orthorhombic La3Co2Ge2 (#71)
functional: r²SCAN
cell volume per atom: 23.8 A^3/atom

RbPuVF6 (Imma)
functional: r²SCAN+U
cell volume per atom: 16.7 A^3/atom

Sr2CaAlGe2 (Ibam)
functional: r²SCAN
cell volume per atom: 29.1 A^3/atom

K2NaPuO5 (Immm)
functional: r²SCAN
cell volume per atom: 17.3 A^3/atom

rhombohedral Y2Fe9Al8 (#166)
functional: r²SCAN
cell volume per atom: 14.6 A^3/atom

tetragonal Ba3Ti2O6 (#139)
functional: r²SCAN+U
cell volume per atom: 15.8 A^3/atom

orthorhombic TaFeB2 (#62)
functional: r²SCAN
cell volume per atom: 9.7 A^3/atom

rhombohedral RbPmTe2 (#166)
functional: r²SCAN+rVV10
cell volume per atom: 38.4 A^3/atom

Ag3CuSb3Se8 (R-3m)
functional: r²SCAN
cell volume per atom: 23.6 A^3/atom

tetragonal SrPdGaGe2 (#119)
functional: r²SCAN
cell volume per atom: 20.1 A^3/atom

RbHg2AuCl8 (P-1)
functional: r²SCAN+rVV10
cell volume per atom: 29.6 A^3/atom

hexagonal Mg3RuAg2In3 (#189)
functional: r²SCAN
cell volume per atom: 19.5 A^3/atom

hexagonal Hf3Zr3FeSn2 (#189)
functional: r²SCAN
cell volume per atom: 21.2 A^3/atom

HfZrPt (Pnma)
functional: r²SCAN
cell volume per atom: 20.6 A^3/atom

monoclinic Sr2Pd6InGe (#12)
functional: r²SCAN
cell volume per atom: 21.8 A^3/atom

orthorhombic MnCu14Au (#38)
functional: r²SCAN
cell volume per atom: 12.1 A^3/atom

orthorhombic Ba2Pd5Ge3 (#72)
functional: r²SCAN
cell volume per atom: 21.1 A^3/atom

tetragonal FeWO4Cl (#129)
functional: r²SCAN+U+rVV10
cell volume per atom: 16.4 A^3/atom

rhombohedral Y3Ag3HfSe8 (#166)
functional: r²SCAN+rVV10
cell volume per atom: 24.9 A^3/atom

rhombohedral LaMg2Zn2In2 (#166)
functional: r²SCAN
cell volume per atom: 23.4 A^3/atom

CaCoRhGe2 (I-4m2)
functional: r²SCAN
cell volume per atom: 17.0 A^3/atom

C16H16O6 (P-1)
functional: r²SCAN+rVV10
cell volume per atom: 9.0 A^3/atom
experiment: volume 9.77 Å³/atom (296 K, diffraction)

tetragonal CaCu3Ga4 (#123)
functional: r²SCAN
cell volume per atom: 16.8 A^3/atom

orthorhombic Ba6Zn2In (#71)
functional: r²SCAN
cell volume per atom: 44.8 A^3/atom

monoclinic Co2PdSe6 (#12)
functional: r²SCAN+rVV10
cell volume per atom: 19.7 A^3/atom

Pd15Cu4Ag (P4/mmm)
functional: r²SCAN
cell volume per atom: 14.4 A^3/atom

C34H20CaO8 (P-1)
functional: r²SCAN+rVV10
cell volume per atom: 12.8 A^3/atom

monoclinic Sc2RhSi3 (#8)
functional: r²SCAN
cell volume per atom: 16.1 A^3/atom

trigonal CeGdNi2As2 (#164)
functional: r²SCAN
cell volume per atom: 19.0 A^3/atom

hexagonal TiAuIn (#194)
functional: r²SCAN
cell volume per atom: 18.8 A^3/atom

trigonal La2YP3 (#164)
functional: r²SCAN+rVV10
cell volume per atom: 26.0 A^3/atom

Na2LiUS4 (P2/m)
functional: r²SCAN
cell volume per atom: 21.4 A^3/atom